Simulation summary

According to DFT-HSE06, tetragonal ordered Mg₀.₅Cd₀.₅SnP₂ (I-4, no. 82) has a net magnetic moment of 0.00 μB/atom.
According to DFT-r2SCAN, hexagonal Hf₂AsN (P6₃/mmc, no. 194) has a density of 12.15 g/cm³, a cohesive energy of 6.51 eV/atom and a states at Fermi level of 0.144 per eV per atom.
According to DFT-PBEsol, tetragonal LaAu₂Si₂ (I4/mmm, no. 139) has a phonon-limited resistivity at 300 K along the best direction of 13.88 μΩ cm, a ratio of the highest to the lowest resistivity by direction of 1.22, a phonon-limited resistivity at 77 K by Ziman's formula of 2.88 μΩ cm, a rise of the phonon-limited resistivity with temperature at 300 K of 0.36 % per K, a Drude lifetime of the electrons at 300 K of 13.4 fs and a plasma energy in PBEsol of 4.82 eV.
At the perturbation theory (r2SCAN) level, rhombohedral Li₄CaSeS₂ (R-3m, no. 166) (temperature: 300, bands: hse06, carriers: holes, doping: 19) shows an electronic permittivity, as AMSET was given it of 4.1.
According to Boltzmann equation in PBEsol, orthorhombic PtGeS (Pmn2₁, no. 31) (temperature: 300) has a mean lattice thermal conductivity in PBEsol at 300 K of 32.0 W/(m K).
At the PBE0 level, orthorhombic Zn₄TiSnO₈ (Pmc2₁, no. 26) shows a volume of 11.2 Å³/atom.
According to DFT-PBEsol, NaPb4S5 (I4/m) has a formation energy of -0.60 eV/atom.
At the r2SCAN+D4 level, monoclinic GePSeS₂ (P2₁/c, no. 14) shows a lowest optical vibration at Γ of 48 cm⁻¹, a highest vibration at Γ, with the longitudinal shift of 587 cm⁻¹ and a least principal static permittivity of 8.61.
According to DFT-r2SCAN, monoclinic MgBeS₄ (P2₁/c, no. 14) has a calculated band gap of 2.44 eV.
At the DFT-r2SCAN level, SrLaRh4 (F-43m) shows a calculated band gap of 0.00 eV.
At the DFT-HSE06 level, monoclinic Li₂TiS₃ (C2/c, no. 15) shows a calculated band gap of 1.14 eV.
At the r2SCAN+rVV10 level, hexagonal CsPd₄Bi₅ (P-6m2, no. 187) shows a highest plasma frequency of any direction of 4.47 eV and a difference between the highest and the lowest plasma frequency of 3.11 eV.
According to r2SCAN+rVV10, tetragonal PbGaI₅ (I-4, no. 82) has a density-of-states mass of the electrons of 5.99 mₑ, an electron mass in the lightest direction of 0.81 mₑ, an electron mass in the heaviest direction of 2.91 mₑ, an electrons' distance to the next band at their edge of 0.55 eV, a density-of-states mass of the holes of 3.09 mₑ and a hole mass in the lightest direction of 0.12 mₑ.
At the DFT (LDA) level, orthorhombic BiP (bismuth phosphide) (Cmc2₁, no. 36) shows a net magnetic moment of 0.00 μB/atom.
At the HSE06+D3 level, orthorhombic TlOH (thallium(I) hydroxide) (Pnma, no. 62) shows a net magnetic moment of 0.00 μB/atom.
According to the learned potential PET-MAD, at its own relaxed structure and not DFT's, orthorhombic PbIBr (lead bromide iodide) (Pmmn, no. 59) has a volume, as a learned potential alone relaxes it of 42.10 Å³ per atom, a formation energy, as a learned potential alone relaxes it of -0.882 eV per atom and an energy above rivals, as a learned potential alone relaxes it of 39 meV per atom.
At the DFT-r2SCAN level, cubic Mg₆Ni₁₆P₇ (Fm-3m, no. 225) shows a calculated band gap of 0.00 eV.
According to r2SCAN+rVV10, cubic Li₂CaSn (Fm-3m, no. 225) has a plasmonic quality −ε1/ε2 at 555 nm of 0.00, a reflectance at 555 nm of 44 %, a transmittance of daylight through a film 10 nm thick of 28 % and a contrast of the reflectance between polarisations at 555 nm of 0 points.
According to DFT-r2SCAN, tetragonal LiSn (I4/mmm, no. 139) has a volume of 20.3 Å³/atom. In experiments on LiSn (P2/m), the volume is 20.53 Å³/atom (diffraction).
According to DFT-r2SCAN, monoclinic LiBi₂SbO₆ (P2₁/c, no. 14) has a net magnetic moment of 0.00 μB/atom.
At the DFT-r2SCAN level, orthorhombic ordered Ga₀.₅Al₀.₅Cl₂ (Pnna, no. 52) shows a formation energy of -1.48 eV/atom.
At the DFT-r2SCAN level, tetragonal Pd₂AgH₂ (I4/mmm, no. 139) shows a net magnetic moment of 0.00 μB/atom.
According to DFT-r2SCAN, orthorhombic TaSn₂ (Fddd, no. 70) has a density of 10.36 g/cm³, an energy above competing phases of 47 meV/atom, a cohesive energy of 4.82 eV/atom and a states at Fermi level of 0.51 per eV per atom.
At the DFT-r2SCAN level, hexagonal ZrMoP (P-62m, no. 189) shows a width of the hyperbolic range of photon energy of 0.00 eV, a chroma C* of 2, a lightness L* of 78, a redness a* of -2, a yellowness b* of 2 and a least plasma energy over polarisations of 2.02 eV.